Computed values

- Rb2TeO2F4 in I4/m, under uniaxial strain of -2.25% in the [100] direction: DFT-HSE06 (remark: doubtful: two programs disagree under PBEsol) unit-cell parameter c 10.06 angstrom, minimum first-shell distance around Te 1.801 angstrom, longest Te bond length in the first coordination shell 1.934 angstrom
- Fe5Zn2Si in Cmmm: DFT-PBEsol (remark: not the ground state) crystallographic density Dx 8.003 g/cm3, nearest-neighbor distance averaged over all atoms 2.468 angstrom, a-axis length 4.953 angstrom, lattice constant b 14.81 angstrom, unit-cell parameter c 4.956 angstrom, average of the 14 shortest interatomic distances from the Zn site 2.693 angstrom
- Ag2Cu3CoSn2 in Pm: r2SCAN-L electronic density of states near the Fermi level (within about 0.2 eV) 0.513 states/eV per atom
- RhAu in I41/amd: DFT-r2SCAN V/N 16 Å³/atom
- HfPt2Se4Te2 in Cm, (001)-plane biaxial strain: -2%: DFT (LDA) theoretical band gap Eg 0.0 eV
- Mg4AgAl3 in P4/mmm: PET-MAD-S 1.6 (machine-learned potential) V/N 19 Å³/atom
- ScTa6Nb2 in P-3m1: DFT-HSE06 theoretical band gap Eg 0.0 eV
- FeCuAl in P4/nmm, parallel magnetic moments: DFT-HSE06 electronic density of states near the Fermi level (within about 0.4 eV) 0.267 states/eV per atom, spin polarization near the Fermi level -16.49 %, highest spin magnetic moment among all atomic sites 2.631 μ_B
- Ba2Si3O8 in C2/m: DFT (LDA) theoretical minimum direct energy gap 3.512 eV
- Ti2W2AgCu5 in P4mm: WC net magnetization 0.0 Bohr magnetons per atom
- TaV3B4 in Cm, Imm2 ordered phase: SevenNet-l3i5 (machine-learned potential) ΔE relative to the Cm configuration -4.975 meV atom⁻¹
- NbWPtCu in Pmm2: MACE-MPA-0 (machine-learned potential) V/N 15 Å³/atom
- Zr6CuSn in Pm-3: DFT-PBEsol (remark: without LO-TO splitting) highest-frequency Γ mode without LO–TO splitting 253 cm⁻¹
- IrPtGe2Si2 in R-3m, lattice parameters set to IrNiGe2Si2 values: optB88-vdW electronic density of states near the Fermi level (within about 0.2 eV) 0.197 states/eV per atom
- Co2AgNi5 in P2, -0.75% biaxial strain in the (001) plane: DFT-PBEsol V/N 11 Å³/atom
- Ru2As3P in Pm, -2.4% biaxial strain in the (001) plane: DFT-PBEsol strain energy Es 24.63 meV atom⁻¹, mean biaxial stress (tension positive) -10.42 GPa
- Nb2CrMn3Co6 in C2/m: DFT-r2SCAN electronic density of states near the Fermi level (within about 0.4 eV) 0.462 states/eV per atom, spin polarization near the Fermi level 68.47 %, highest spin magnetic moment among all atomic sites 3.479 μ_B
- Zr2CoNi3Ge3 in Amm2, (001)-plane biaxial strain: +2%: DFT-HSE06 theoretical band gap Eg 0.0 eV
- CoPdSi4 in R-3m: SCAN+rVV10 formation energy -0.4 eV/atom
- Hf10Ga6N in P-31m: v2-sregTM electronic density of states near the Fermi level (within about 0.4 eV) 0.647 states/eV per atom
- In2N in P6_3mc, lattice parameters set to Sc2N values: DFT-PBEsol electronic density of states near the Fermi level (within about 0.2 eV) 0.235 states/eV per atom
- Pd4Ag5 in C2/m: vdW-DF V/N 18 Å³/atom
- Au3In4Sn in P4mm: DFT-r2SCAN electronic density of states near the Fermi level (within about 0.2 eV) 0.324 states/eV per atom
- FeN3O3Br in P6_3mc: r2SCAN+rVV10 (remark: doubtful) average electron effective mass 7.25 m₀
- Mg3P2O8 in Cmce: DFT-PBEsol V/N 10 Å³/atom; vs measured: Mg3P2O8 (P21/c): volume 12.18 Å³/atom (diffraction)
- LiNbO3-type MgTiO3 in R3c, +1% biaxial strain in the (0001) plane: HLE16 theoretical band gap Eg 3.2 eV; vs measured: unstrained MgTiO3 (R-3): band gap 3.7 eV (298 K)
- SnSe in P2_1/m, under uniaxial strain of -3% in the [100] direction: rVV10 theoretical band gap Eg 0.3 eV; vs measured: unstrained SnSe (orthorhombic Pnma layered): band gap 0.86 eV (300 K, earlier reports)
- CaCu2Zn3O6 in P31m: DFT-r2SCAN net magnetization 0.2 Bohr magnetons per atom
- Ca2LaInSi in I4mm: SCAN electronic density of states near the Fermi level (within about 0.2 eV) 0.956 states/eV per atom
- YScSb in P4/nmm: PET-MAD-S 1.6 (machine-learned potential) Hill shear modulus 41.08 GPa, Hill-averaged Young's modulus 102.3 GPa, elastic stiffness c11 106.3 GPa, elastic stiffness c12 58.44 GPa, elastic stiffness c13 30.77 GPa, elastic stiffness c33 149.5 GPa
- Mg2Cd3S3Se2 in Imm2, +0.5% uniaxial strain along [001]: DFT-PBEsol V/N 25 Å³/atom
- NaNi2Ga in P6_3/mmc: HISS V/N 18 Å³/atom